Computed values

alpha-germanium(II) selenide (Pnma), two-dimensional crystal, 3-layer stack by rev-vdW-DF2 -> ionization potential (IP) 4.78 eV [experiment: GeSe (orthorhombic (GeS-type, Pnma)): ionisation energy 5.47 eV (photoemission)]
In2Ga2AlAs5 (R3m), neutral Al-on-In antisite (site 1 of 2), 40-atom cell, from the pure elements by DFT (PBE) -> formation enthalpy -0.61 eV
Ga2Zr (Cmmm) by DFT (LDA) -> near-Fermi-level density of states (DOS, window half-width ≈ 0.2 eV) 0.347 states/eV per atom
SnSi4C3Ge2 (Cm), substitutional Al impurity at the Si site (Al_Si) (site 4 of 4), on 1 of 12 sublattice sites by PET-OMAD-S (machine-learned potential) -> substitution energy E_sub 0.20 eV
Na2BiNbO6 (Fm-3m) by DFT (PBEsol) (remark: doubtful) -> directional harmonic mean hole mass ⟨1/m_h*⟩⁻¹ 1.534 mₑ
Au2Pd(001) (I4/mmm), film 18.1 angstroms in thickness by EAM (force field) -> surface energy σ 1.11 J m-2
Cd4Mg3ZnTe8 (I-4m2) by PET-OMAD-S+D3(BJ) (machine-learned potential) -> speed of sound (shear waves, polycrystal) 1.532 km/s, Θ_D (elastic) 162.2 K
GaRhLi2 (F-43m) by DFT (LDA) -> near-Fermi-level density of states (DOS, window half-width ≈ 0.2 eV) 0.331 states/eV per atom, ⟨v_F⟩ 7.733 10⁵ m/s